Computed values

[optPBE-vdW] Y5ZrN6 (C2/m, monoclinic), point defect C_{N} (site 1 of 2), 1 in every 18 substituted: DOS within ~0.4 eV of E_F = 0.110 states/eV per atom
[DFT-PBEsol] V2O3 (Ia-3): heat of formation = -2.27 eV atom⁻¹ [experimental value: V2O3 (R-3c): formation enthalpy = -1219 kJ/mol (298 K, Kubaschewski thermochemical tables)]
[DFT-r2SCAN] η-AuSn4 (Ccce, orthorhombic): heat of formation = 0.03 eV atom⁻¹ [experimental value: AuSn4 (Aea2): formation enthalpy = -39.5 kJ/mol (solution calorimetry)]
[DFT-r2SCAN] TaMoFe4, thin film exposing the (10-10) face, ~8 Å thick, outermost Fe replaced by Co (remark: doubtful): magnetic moment per atom = 1.35 Bohr magnetons per atom
[PET-OMat-S (machine-learned potential)] PtPd5 (C2/m), neutral N interstitial, 36-atom cell, Pt-rich: defect formation energy = 1.28 eV
[DFT-r2SCAN] NaLaTl2I6 (R3), Zn substituting for Na, 1 in 4: a = 8.519 Å, c lattice constant = 21.68 Å, average bond length at the dopant site (6 nearest neighbors) = 3.285 Å, relative change in volume per atom = -0.796 %
[vdW-DF3-opt1] Mg2CdN2 (I4/mmm, tetragonal): calculated band gap E_g = 0.00 eV
[PBEsol+DMFT] bridgmanite (magnesium metasilicate) (Pnma, orthorhombic), point defect Fe_{Mg}, 1 in every 8 substituted: maximum long-time d-shell magnetic moment in the paramagnetic phase = 3.864 μB, largest unscreened (instantaneous) d-shell local moment = 3.882 μB
[DFT-PBEsol] RhCo6Pt (P4/mmm, tetragonal), point defect V_{Pt}^{0}, supercell size: 32 atoms, reference: pure elements: defect formation energy = 2.49 eV
[SOGGA] CoSe, sheet: WF = 4.32 eV
[r2SCAN+SOC] Ag4CuZn5 (P4/mmm, tetragonal), (1 1 0) surface, d_slab = 8.3 Å: WF = 4.48 eV
[DFT (LDA)] YRuRhSn (F-43m, cubic), (1 1 0) surface, d_slab = 4.6 Å: WF = 3.53 eV